formula	symmetry	system	method	driving force to decompose in water at pH 1 and 0.8 V [eV per atom]	share of its atoms other than O and H that dissolve or leave as gas at pH 1 and 0.8 V [%]	volume of the solids with oxygen that it turns into at pH 1 and 0.8 V, over its own
Pt3 Se4 Te2	C2/m	pH: 1	a Pourbaix diagram (r2SCAN, with tabulated energies of ions and oxides)	0.37	67	0.0